First-principles data

5H-BaCrO3 (P-3m1) by OFR2 (remark: not the ground state) → DOS within ~0.4 eV of E_F 0.465 states/eV per atom, near-E_F spin polarization 99.25 %, highest spin moment of any atom 2.153 μ_B
ZnAlGaSe2Te2 (C2, no. 5) by PBEsol (remark: without LO-TO splitting) → highest phonon wavenumber at q = 0 (without LO–TO splitting) 336 cm⁻¹
MnFeCo3Ni3 (Cccm, no. 66) by HSE06 → DOS within ~0.4 eV of E_F 0.248 states/eV per atom, near-E_F spin polarization -18.75 %, highest spin moment of any atom 3.729 μ_B
Ba3Ag3Cd2GaGe6 (F222, no. 22) by SCAN+rVV10 (remark: doubtful: it includes the strain energy of another functional's geometry) → heat of formation -0.43 eV atom⁻¹
Fe2Al3 (P-3m1, no. 164) by LDA (remark: not the ground state) → DOS within ~0.2 eV of E_F 1.213 states/eV per atom, near-E_F spin polarization -41.18 %, highest spin moment of any atom 1.074 μ_B
SrPt4Sn (F-43m, no. 216), on the lattice of SrAu4Sn by PBEsol → DOS within ~0.2 eV of E_F 0.609 states/eV per atom
tetragonal PbBi2Ta2O9 by r²SCAN → heat of formation -2.27 eV atom⁻¹
Ti2Ir3CuSi4 (P-4m2), on the lattice of Zr2Ir3CuSi4 by PET-OMat-S (machine-learned potential) → c44 23.33 GPa, polycrystalline Poisson's ratio ν (Hill average) 0.432, longitudinal sound velocity v_l (polycrystalline) 4.457 km s⁻¹, polycrystalline transverse sound velocity 1.545 km s⁻¹, Debye temperature (elastic) 208.4 K
RbFeF6 (R-3m, no. 166), spins parallel by HSE06 → calculated bandgap 3.48 eV
Lu3ZrAs4 (Cmmm, no. 65), on the lattice of Y3ZrAs4 by PET-OMat-S (machine-learned potential) → Voigt–Reuss–Hill shear modulus 51.09 GPa, Hill-averaged Young's modulus 124.6 GPa, polycrystalline Poisson's ratio ν (Hill average) 0.219, longitudinal sound velocity v_l (polycrystalline) 4.183 km s⁻¹, polycrystalline transverse sound velocity 2.509 km s⁻¹, Debye temperature (elastic) 288.8 K
Cs2ZnGeSe4 (P4/nbm, no. 125) by HSE06 → heat of formation -0.90 eV atom⁻¹
AgGa2PSe2 (I-4m2), +0.5% biaxial strain in the (001) plane by MACE-MPA-0 (machine-learned potential) → energy difference ΔE with respect to the unstrained lattice 0.252 meV per atom, avg. in-plane stress (+ = tension) 0.334 GPa
InGaAl5Sb7 (R3m) by LDA → calculated min. direct gap 0.236 eV
Pb3STe2 (Immm, no. 71), -1.5% biaxial strain in the (010) plane by HSE06 (remark: doubtful) → hole effective mass (harmonic mean over directions) 0.124 m_e
Na2HCl (P4/mmm, no. 123) by HSE06 (remark: doubtful) → m_e* 0.43 m_e
xenon (Xe) (P63/mmc, no. 194) by r2SCAN+D3(BJ) → energy relative to fcc -0.01 meV per atom
LaYAl2O6 (Pmma, no. 51), Pmma order with 67% unlike pairs by PBEsol → m_e* 0.72 m_e
NbW3S3Se5 (P3m1, no. 156) by HSE06+D3(BJ) (remark: doubtful: it includes the strain energy of another functional's geometry) → heat of formation -0.81 eV atom⁻¹
LaFAt2 (R3m, no. 160) by vdW-DF2 (remark: doubtful) → m_e* 5.40 m_e
AgLi2AcBi2 (P-3m1), on the lattice of NaLi2AcBi2 by HSE06 → calculated min. direct gap 0.677 eV
CH7N7O4 (Pc), +1.2% biaxial strain in the (001) plane by PET-OMAD-S+D3(BJ) (machine-learned potential) → volume 8.9 A^3/atom; vs measured: unstrained CH7N7O4 (Pc): volume 9.59 Å³/atom (293 K, diffraction)
silver thiogallate (AgGaS2) (R-3m, no. 166) by r²SCAN → volume 20.4 A^3/atom; vs measured: AgGaS2 (I-42d): volume 21.15 Å³/atom (diffraction)
VCu2 (Cmcm), on the lattice of VAu2 by PBEsol → DOS within ~0.4 eV of E_F 0.985 states/eV per atom, highest spin moment of any atom 2.036 μ_B
Co3Ag2Cu2 (Cm), at 15 GPa by PBEsol → calculated bandgap 0.00 eV
Mg2AgF5 (Cmcm, no. 63) by PET-MAD-S 1.6 (machine-learned potential) → K_0 77 GPa
SbAl4PAs4 (Imm2), at 8 GPa by HSE06 → calculated bandgap 0.00 eV
SrSiTaVO8 (P3) by HSE06 → calculated bandgap 4.55 eV
Ti2SnHfS8 (P3m1) by HSE06 (remark: doubtful: it includes the strain energy of another functional's geometry) → heat of formation -1.23 eV atom⁻¹
Y2GeCl2 (R-3m, no. 166) by HSE06+D3(BJ) (remark: doubtful: it includes the strain energy of another functional's geometry) → heat of formation -1.90 eV atom⁻¹
BeHg2Zn2S5 (C2221) by r²SCAN → m_e* 0.18 m_e
KHCl2 (R-3m, no. 166) by r2SCAN+rVV10 → m_e* 0.51 m_e
GaAl5As6 (Pmm2, no. 25), at 1 GPa by PBEsol (remark: doubtful) → relative permittivity ε_r (electronic contribution, averaged over directions) 10.08, orientationally averaged refractive index in the long-wavelength limit 3.174